Simulation summary

Compound & Space group & System & Method & Remark & Result & observed \\
\hline
Ga$_{3}$RhO$_{6}$ & R3 & - & HSEsol & - & mean atomic volume 9.6 Å³/atom & - \\
NbVS$_{3}$ & P6$_{3}$22 & - & r2SCAN+rVV10 & the magnetic order is undecided & largest atom-resolved magnetic moment 1.81 μB; magnetic polarization J 0.00 T; magnetic energy difference ΔE = E$_{other}$ − E$_{FM}$ (lowest-energy other order) -104 meV per magnetic atom & - \\
MnCoB$_{2}$ & Pmc2$_{1}$ & double counting: fixed, bands: r2scan, kelvin: 600 & r2SCAN+DMFT at 600 K with a fixed double counting, paramagnetic & - & paramagnetic DMFT band gap 0.0 eV; DMFT local moment m$_{loc}$ on long timescales 0.76 μB; DMFT instantaneous local magnetic moment 2.04 μB & - \\
CoWBO$_{6}$ & P4/nnc & - & r2SCAN+U & - & formation enthalpy -1.84 eV atom⁻¹ & - \\
Pd3RhSe4 & P2/m & - & DFT (r2SCAN) & - & elastic shear modulus 22 GPa; tensile modulus 60 GPa & - \\
bismuth niobate (BiNbO$_{4}$) & Imm2 & - & DFT (r2SCAN) & - & mean atomic volume 16.4 Å³/atom & BiNbO4 (P-1): volume = 13.55 Å³/atom (diffraction) \\
Ni2IrO5 & P-1 & - & r2SCAN+U & - & crystallographic density D$_{x}$ 8.01 g/cm3; energy relative to the most stable decomposition products 77 meV per atom; N(E$_{F}$) 0.29 per eV per atom & - \\
CuBS2 & C222 & - & DFT (r2SCAN) & - & magnetic moment per atom 0.00 μ_B/atom & - \\
SrRu$_{2}$Te$_{5}$ & P2$_{1}$/c & - & DFT (r2SCAN) & - & mean atomic volume 27.1 Å³/atom & - \\
InBS$_{3}$ & Cm & - & r2SCAN+rVV10 & - & mean atomic volume 22.4 Å³/atom & - \\
Hf$_{2}$ZrNi$_{9}$ & P6$_{3}$/mmc & (10$\bar{1}$0) slab, no spin & DFT (r2SCAN) & - & work function φ 3.96 eV & - \\
Bi$_{2}$TeSe$_{6}$ & P2$_{1}$ & - & r2SCAN+rVV10 & - & mean atomic volume 30.0 Å³/atom & - \\
CoRh$_{3}$O$_{6}$ & P$\bar{3}$m1 & - & r2SCAN+U & - & formation enthalpy -1.07 eV atom⁻¹ & - \\
Na$_{3}$FeSc$_{2}$Ir$_{2}$O$_{9}$ & P$\bar{6}$m2 & - & DFT (r2SCAN) & the magnetic order is undecided & largest atom-resolved magnetic moment 3.68 μB; magnetic polarization J 0.10 T; magnetic energy difference ΔE = E$_{other}$ − E$_{FM}$ (lowest-energy other order) -324 meV per magnetic atom & - \\
CuPt3CrS5 & P3m1 & - & r2SCAN+rVV10 & - & largest atom-resolved magnetic moment 2.63 μB; magnetic polarization J 0.17 T; absolute DOS spin polarization at E$_{F}$ 30 %; magnetic energy difference ΔE = E$_{other}$ − E$_{FM}$ (lowest-energy other order) 385 meV per magnetic atom & - \\
Cu$_{20}$Zn$_{3}$Be$_{7}$O$_{40}$ & P3m1 & - & DFT (r2SCAN) & - & bulk modulus B$_{0}$ 193 GPa & - \\
MnFe3In4O12 & Pmma & - & r2SCAN+U+rVV10 & - & magnetic moment per atom 0.00 μ_B/atom & - \\
chromium nitride (CrN) & P$\bar{6}$m2 & (20$\bar{2}$1) slab & DFT (r2SCAN) & - & surface energy γ 1.56 J/m^2 & - \\
ScAl3C3 & P63/mmc & - & r2SCAN+rVV10 & - & formation enthalpy -0.51 eV atom⁻¹ & - \\
manganese metasilicate (MnSiO$_{3}$) & R$\bar{3}$ & transition: Néel & HSE06 fit to orders & - & mean-field Néel temperature T_N from HSE06 energy mapping 316 K; HSE06 Weiss constant from a fit to ordered spin states -343 K; HSE06 spin-wave bandwidth from exchange constants fitted to magnetic orderings 32 meV; spin-wave velocity (HSE06, total-energy mapping) 10.0 km s⁻¹ & MnSiO3 (triclinic, P-1): Curie-Weiss temperature = -45 K \\
Fe$_{4}$AlGeO$_{8}$ & P2$_{1}$3 & - & DFT (r2SCAN) & - & crystallographic density D$_{x}$ 5.20 g/cm3; energy relative to the most stable decomposition products 45 meV per atom; cohesive energy E$_{c}$ 5.36 eV atom⁻¹ & - \\
TlAg$_{2}$AsS$_{4}$ & I$\bar{4}$2m & (001) slab & DFT (r2SCAN) & - & surface energy γ 0.20 J/m^2 & - \\
Co$_{3}$WN$_{5}$ & P3m1 & - & DFT (r2SCAN) & - & largest atom-resolved magnetic moment 1.35 μB; magnetic polarization J 0.00 T; absolute DOS spin polarization at E$_{F}$ 0.00 %; magnetic energy difference ΔE = E$_{other}$ − E$_{FM}$ (lowest-energy other order) -57 meV per magnetic atom & - \\
CuZnGaS$_{3}$ & C222$_{1}$ & (130) slab & DFT (r2SCAN) & - & surface energy γ 0.56 J/m^2 & - \\